{"formula": "tetragonal La3FeAl2O9", "sg": "No. 123", "case": "+2% uniaxial strain along [001]", "xc": "PBEsol", "average volume per atom [Å³/atom]": 11.0}
{"formula": "tetragonal BaTiO3", "sg": "P4mm", "case": "+0.5% biaxial strain in the (001) plane", "experiment": "unstrained BaTiO3 (P4mm): volume 12.81 Å³/atom (298 K, diffraction)", "xc": "PW91", "average volume per atom [Å³/atom]": 13.3}
{"formula": "rhombohedral AgInNCl", "sg": "No. 160", "xc": "PBE+D3(BJ)", "average volume per atom [Å³/atom]": 17.4}
{"formula": "trigonal RhCo", "sg": "No. 156", "case": "+2.4% biaxial strain in the (0001) plane", "xc": "MACE-MPA-0 (machine-learned potential)", "average volume per atom [Å³/atom]": 13.3}
{"formula": "layered perovskite Sr2MoO4", "sg": "No. 139", "xc": "SevenNet-0 (machine-learned potential)", "average volume per atom [Å³/atom]": 15.0}
{"formula": "trigonal Sn2GeSi", "sg": "No. 156", "case": "+1.5% biaxial strain in the (0001) plane", "xc": "PBE", "average volume per atom [Å³/atom]": 29.6}
{"formula": "rhombohedral MgSnAs2", "sg": "No. 160", "case": "-3% uniaxial strain along [0001]", "xc": "PBE", "average volume per atom [Å³/atom]": 28.1}
{"formula": "NaCl-type gallium(III) arsenide", "experiment": "GaAs (F-43m): volume 22.59 Å³/atom (diffraction)", "xc": "PBEsol", "average volume per atom [Å³/atom]": 18.7}
{"formula": "Al2PAs", "sg": "P3m1", "xc": "PET-OMat-S (machine-learned potential)", "average volume per atom [Å³/atom]": 22.2}
{"formula": "c-zirconium dioxide", "experiment": "volume 11.34 Å³/atom (diffraction)", "xc": "MACE-MPA-0 (machine-learned potential)", "average volume per atom [Å³/atom]": 11.4}
{"formula": "tetragonal KCsClI", "sg": "No. 123", "case": "at 1 GPa", "xc": "PBEsol", "average volume per atom [Å³/atom]": 42.3}
{"formula": "TiSnS4", "sg": "P-3m1", "xc": "LDA", "average volume per atom [Å³/atom]": 19.6}
{"formula": "cubic SRO", "sg": "No. 221", "case": "at 7.5 GPa", "experiment": "SrRuO3 (Pnma) at ambient pressure: volume 12.08 Å³/atom (diffraction)", "xc": "PBE", "average volume per atom [Å³/atom]": 11.9}
{"formula": "olivine lithium manganese arsenate", "case": "+0.5% uniaxial strain along [001]", "xc": "PET-OMat-S (machine-learned potential)", "remark": "not the ground state", "average volume per atom [Å³/atom]": 12.1}
{"formula": "tetragonal zirconium silicon telluride", "sg": "No. 129", "experiment": "volume 21.66 Å³/atom (295 K, diffraction)", "xc": "PBE", "average volume per atom [Å³/atom]": 22.9}
{"formula": "monoclinic InScAl2Se6", "sg": "No. 8", "xc": "MACE-MPA-0+D3(BJ) (machine-learned potential)", "average volume per atom [Å³/atom]": 23.7}
{"formula": "monoclinic WSiC2", "sg": "No. 8", "case": "+0.5% uniaxial strain along [100]", "xc": "PBEsol", "average volume per atom [Å³/atom]": 11.5}
{"formula": "fluorite-type PtAl2", "sg": "Fm-3m", "experiment": "volume 17.20 Å³/atom (diffraction)", "xc": "TPSS", "average volume per atom [Å³/atom]": 17.3}
{"formula": "monoclinic Mg5ZnS6", "sg": "No. 12", "case": "-2% uniaxial strain along [100]", "xc": "r2SCAN", "average volume per atom [Å³/atom]": 17.1}
{"formula": "orthorhombic CdMgBr2I2", "sg": "No. 25", "xc": "PBE+D3(BJ)", "average volume per atom [Å³/atom]": 35.7}
{"formula": "2H-silicon carbide", "case": "+1.5% biaxial strain in the (0001) plane", "experiment": "unstrained SiC (P63mc): volume 10.34 Å³/atom (diffraction)", "xc": "PBE", "average volume per atom [Å³/atom]": 10.8}
{"formula": "rhombohedral Ga7PAs6", "sg": "No. 160", "xc": "SevenNet-0 (machine-learned potential)", "average volume per atom [Å³/atom]": 23.3}
{"formula": "CuAu-I ordered InGaAs2", "sg": "No. 115", "case": "-1.5% biaxial strain in the (001) plane", "xc": "revPBE", "average volume per atom [Å³/atom]": 26.8}
{"formula": "wurtzite cadmium(II) oxide", "sg": "No. 186", "experiment": "CdO (Fm-3m): volume 12.95 Å³/atom (diffraction)", "xc": "CHGNet 0.3.0 (machine-learned potential)", "average volume per atom [Å³/atom]": 17.1}